Computed values

β-FeB (Pnma), -1.6% biaxial strain in the (001) plane
functional: BLYP
magnetization M: 0.55 μB per atom
measured: unstrained FeB (FeB type, Pnma): saturation moment per atom 0.56 μB (bulk magnetic measurements)

AuNiPdSb (P3m1)
functional: LDA
remark: doubtful: it includes the strain energy of another functional's geometry
E_f: 0.09 eV per atom

rock-salt InP (Fm-3m)
functional: PBEsol
volume: 20.3 Å^3/atom
measured: InP (F-43m): volume 25.41 Å³/atom (diffraction)

3C-silicon carbide, +3% biaxial strain in (110), no Poisson relaxation
functional: PBE+D4
elastic strain energy: 31.73 meV atom⁻¹
average in-plane stress (tensile positive): 15.53 GPa

wurtzite cadmium sulphide (P63mc), under biaxial strain of +2% in the (10-10) plane
functional: SevenNet-l3i5+D3(BJ) (machine-learned potential)
elastic strain energy: 4.085 meV atom⁻¹
average in-plane stress (tensile positive): 1.316 GPa

MnNi2Cl6, sheet
functional: SCAN
maximum site-projected spin moment: 4.508 Bohr magnetons

Ta5C6 (P63/mcm)
functional: SevenNet-0 (machine-learned potential)
volume: 12.1 Å^3/atom

AgBiPCl (Pm), at a pressure of 1.5 GPa
functional: PBE
lattice parameter a: 3.933 Å
cell length b: 4.091 Å
unit-cell edge length c: 11.56 Å
density: 6.940 g/cm3
mean nearest-neighbor separation: 2.661 Å

GeSiO4 (Pmmm)
functional: HSE06@PBE
calculated minimum direct band gap: 4.527 eV

BaCaSn2O6 (P4/mmm)
functional: MACE-MPA-0 (machine-learned potential)
E_f: -2.28 eV per atom

NbRh (P4/mmm)
functional: PBEsol
Debye temperature derived from elastic moduli: 389.0 K

C15 CaAl2
functional: PBEsol
lattice parameter a: 7.949 Å
density: 2.487 g/cm3
mean nearest-neighbor separation: 2.972 Å
measured: a = 8.02 Å (C15 Laves), density 2.405 g/cm³ (X-ray density)

Cs2IBr (Fm-3m)
functional: r²SCAN
νH: 0.288
longitudinal wave speed cL in a polycrystal: 2.262 km s⁻¹
S-wave velocity of the polycrystalline material: 1.234 km s⁻¹
Debye temperature derived from elastic moduli: 115.1 K

tantalum arsenide (I41md), under biaxial strain of -0.8% in the (001) plane
functional: PET-OMat-S (machine-learned potential)
volume: 17.5 Å^3/atom

Li6CS (P-6m2), under biaxial strain of +3% in the (0001) plane
functional: PBEsol
remark: doubtful
lattice parameter a: 4.090 Å
unit-cell edge length c: 7.152 Å
mean nearest-neighbor separation: 2.195 Å
maximum first-shell bond length around carbon: 2.594 Å

hercynite (iron aluminate), uniaxial [110] strain of -2%
functional: PBE
density: 4.208 g/cm3
mean nearest-neighbor separation: 1.934 Å
minimum first-shell coordination distance d_min of Al: 1.920 Å
maximum first-shell bond length around aluminum: 1.949 Å
average lateral strain: 0.631 %
measured: unstrained FeAl2O4 (spinel, Fd-3m): density 4.256 g/cm³ (X-ray)

AsTaSe4, sheet
functional: SevenNet-0 (machine-learned potential)
remark: doubtful
average in-plane Young's modulus Y2D: 25.56 N/m

TiHfCN (Pm)
functional: LDA
density of states within about 0.4 eV of the Fermi energy: 0.304 states/eV per atom

InBN2 (P3m1)
functional: HSE06
calculated minimum direct band gap: 1.925 eV

Cd7ZnS4Te4 (R3m)
functional: PET-OMat-S (machine-learned potential)
E_f: -0.50 eV per atom

SnGe2 (C2/m), under biaxial strain of +1% in the (001) plane
functional: LDA
density of states within about 0.2 eV of the Fermi energy: 0.066 states/eV per atom

InAlSb2 (P-4m2)
functional: r²SCAN
calculated bandgap energy: 0.93 eV

TaGaF5 (Immm)
functional: PBE+D3(BJ)
lattice parameter a: 3.795 Å
density: 3.993 g/cm3
mean nearest-neighbor separation: 1.982 Å

InCuO (Aem2), uniaxial [100] strain of -2%
functional: revPBE
volume: 18.5 Å^3/atom

platinum disulfide, sheet, isotropic in-plane strain of +2.4%
functional: rSCAN
remark: without LO-TO splitting
maximum zone-center phonon frequency (no LO-TO splitting): 326 cm-1

monoclinic hafnia, uniaxial [010] strain of +1.6%
functional: HSE06+D3(BJ)
calculated minimum direct band gap: 5.733 eV
measured: unstrained HfO2 (monoclinic, P21/c): smallest direct gap 5.61 eV (powder, 300 K, diffuse reflectance)

SnPbHf2O6 (Amm2), under biaxial strain of +2% in the (010) plane
functional: LDA
volume: 14.0 Å^3/atom

Ag3In3SnSb (Pmm2), uniaxial [010] strain of +2.4%
functional: r²SCAN
calculated bandgap energy: 0.00 eV

TaTi2PtSi4 (Pmmm)
functional: PBEsol
volume: 14.5 Å^3/atom

CuPt-type InGaAs2
functional: PBEsol
volume: 26.0 Å^3/atom

Ba3SnTi2O9 (P4/mmm), under biaxial strain of -1% in the (100) plane
functional: PBE
unit-cell edge length c: 12.06 Å
density: 6.393 g/cm3
mean nearest-neighbor separation: 2.165 Å
minimum first-shell coordination distance d_min of Sn: 2.019 Å
maximum first-shell bond length around tin: 2.109 Å
strain component in the direction normal to (100): 0.724 %

Hf5S9Se (P3m1)
functional: PBE+D3(BJ)
electron band mass: 0.54 m0